Calculated properties

Task: estimate the r2SCAN meta-GGA result for pyrophanite (MnTiO3) (R-3) (-1.5% biaxial strain in the (0001) plane).
Answer: calculated Eg 1.86 eV

Q: What does PBE+rVV10L give for In2PAs (P-4m2)?
A: The cell volume per atom is 27.6 Å³ per atom.

Task: estimate the r2SCAN meta-GGA result for K4ZnBiAs (R3m) (+1% biaxial strain in the (10-10) plane, other dimensions held).
Answer: E_strain 0.923 meV per atom and mean biaxial stress (tension positive) 0.356 GPa

Task: estimate the DFT (PBE) result for Cd₃O₄Zn (No. 215) (+2.25% strain along [001], no Poisson relaxation).
Answer: calculated Eg 0.00 eV
Experimentally, unstrained Cd3O4Zn (alloy, Fm-3m) has an optical gap of 2.8 eV.

Q: What does rev-vdW-DF2 give for W4S3Se5 (P3m1) (+0.75% uniaxial strain along [0001])?
A: The hole effective mass (harmonic mean over directions) is 0.904 m_0, the E_strain is 0.100 meV per atom and the stress along the uniaxial loading direction (positive for tension) is 0.351 GPa.

Task: estimate the DFT (PBE) result for O₅Ta₂ (No. 59).
Answer: a-axis lattice constant 3.870 Å, lattice parameter b 13.13 Å, c lattice constant 3.905 Å, mass density 7.398 g/cm^3, mean nearest-neighbour (NN) spacing 1.923 Å and shortest bond length from O to its first coordination sphere 1.884 Å
Experiment gives O5Ta2 (phase not stated) a density of 8.2 g/cm³ (given as specific gravity).

Task: estimate the r2SCAN meta-GGA result for VP3O9 (Cc).
Answer: net magnetization 0.15 μB/atom

Task: estimate the PET-OMAD-S (machine-learned potential) result for TaW (No. 156).
Answer: ΔHf 0.35 eV/atom

Task: estimate the DFT (PBEsol) result for MoO₆W (No. 139) (under biaxial strain of +0.75% in the (100) plane).
Answer: E_strain 1.507 meV per atom and mean biaxial stress (tension positive) 2.754 GPa

Q: What does r²SCAN+rVV10 give for B₂Re₂Ru (No. 127)?
A: The DOS within ~0.2 eV of EF is 0.557 states/eV per atom.

Q: What does DFT-LDA give for Cl₈Li₆Ni (No. 225)?
A: The ΔHf is -1.77 eV/atom.

Q: What does WC give for B2 CdSc (remark: doubtful)?
A: The DOS within ~0.4 eV of EF is 0.959 states/eV per atom.